Within r²SCAN+rVV10, Cs3Bi2I6Cl3 (P-3m1) is found to have a cell volume per atom of 42 Å3/atom.
Within r²SCAN+U, RbCrF4 (P4/mbm) is found to have a density of 3.96 g/cm³ and a decomposition energy (negative if stable) of 1 meV per atom.
KC4O3N2H4I (P21/c) was studied in HSE06 hybrid DFT, where its calculated E_g^dir equals 4.04 eV.
HfNb3C (Pnma) was studied in r2SCAN meta-GGA, where its average surface energy of the equilibrium crystal shape equals 2.24 J/m^2, its area fraction of the dominant facet family in the Wulff shape equals 20 %, its flatness of the minimum-surface-energy crystal shape equals 1.03, its elongation of the equilibrium crystal shape equals 1.13, its sphericity of the Wulff shape equals 0.96 and its formation energy E_f of 5 nm NPs equals 0.136 eV/atom.
Na8Li16In48N (Fmmm) (spin-restricted) was studied in r2SCAN meta-GGA, where its cell volume per atom equals 24 Å3/atom.
SrZn2As2 (P-3m1) was studied in r2SCAN meta-GGA, where its total magnetic moment per atom equals 0.0 μB/atom.
The (010) surface of CuAlTeS (Cc) was studied in RPBE, where its E_ads(H) from RPBE equals 0.59 eV.
Within r2SCAN meta-GGA, CsGdBeTe3 (Cmcm) is found to have a total magnetic moment per atom of 0.0 μB/atom.
Measurements on Fe2VSi (Fm-3m) find a volume of 11.15 Å³/atom (diffraction). Within r2SCAN meta-GGA, Heusler Fe2VSi is found to have a cell volume per atom of 11 Å3/atom.
Within DD-r²SCANH with spin-orbit coupling, Rb3Nb(O2)4 (I-42m) is found to have a calculated VBM–CBM gap of 7.0 eV.
Within HSE06 hybrid DFT, Ga10Si2O19 (Cmc21) is found to have a calculated E_g^dir of 4.16 eV, a calculated E_g^SOC of 4.11 eV, a density of 4.76 g/cm³ and a decomposition energy (negative if stable) of 74 meV per atom.
The (105) surface of ErCo2Si2 (I4/mmm) (no spin) was studied in r2SCAN meta-GGA, where its surface energy per unit area equals 2.1 J/m^2.
The (211) surface plane of Ba8HfTi7O24 (I4mm) was studied in r2SCAN meta-GGA (remark: may be polar), where its surface energy per unit area equals 1.3 J/m^2.
Ca7Al3N2 (Cmmm) was studied in r2SCAN meta-GGA, where its ΔE_f equals -0.6 eV/atom.
NbNi47Ge16 (I4/mmm) was studied in r2SCAN meta-GGA, where its cell volume per atom equals 11 Å3/atom.
NbTe2 (P63/mmc) was studied in r²SCAN+D4 (remark: the magnetic order is undecided), where its maximum magnetic moment on an individual atom equals 0.64 Bohr magnetons, its μ_0M equals 0.13 T, its abs(P(E_F)) equals 26 % and its E(lowest non-FM order) − E(FM) equals 0.0 meV per magnetic atom.
Within DD-r²SCANH, DySiO (R-3m) (remark: 4f levels left out) is found to have a lowest direct band-to-band transition energy minus band gap in DD-r2SCANH of 0.43 eV.
Within r2SCAN meta-GGA, CaGeN2 (I-42d) is found to have a density of 4.45 g/cm³, a decomposition energy (negative if stable) of 7 meV per atom and an E_coh of 4.68 eV/atom.
Within HSEsol, In15RhTe8S16 (Cm) is found to have a ΔE_f of -0.5 eV/atom.
Measurements on Ag2SnSe3 (phase not stated) find a band gap of 0.81 eV (293 K, photoelectric gap, photoconductivity). Within HSE06 hybrid DFT, Ag2SnSe3 (Cc) is found to have a calculated E_g^dir of 0.71 eV and a calculated E_g^SOC of 0.66 eV.
Within r2SCAN meta-GGA, the (31-1) surface plane of Pd5S2 (C2/c) is found to have a work function Φ of 5.0 eV.
Mn3Al9Si (P63/mmc) (double counting: fixed, kelvin: 600) was studied in r²SCAN+DMFT at 600 K with a fixed double counting, paramagnetic, where its PM-state E_gap (DMFT) equals 0.0 eV.
Within OFR2, CrPt2 (I4/mmm) is found to have a maximum magnetic moment on an individual atom of 2.35 Bohr magnetons, a μ_0M of 0.00 T, an abs(P(E_F)) of 0.00 % and an E(lowest non-FM order) − E(FM) of -382 meV per magnetic atom.
Ba3SrSb2O9 (P-1) was studied in r2SCAN meta-GGA, where its lowest energy change on exchanging the positions of two dissimilar atoms equals 1.20 eV.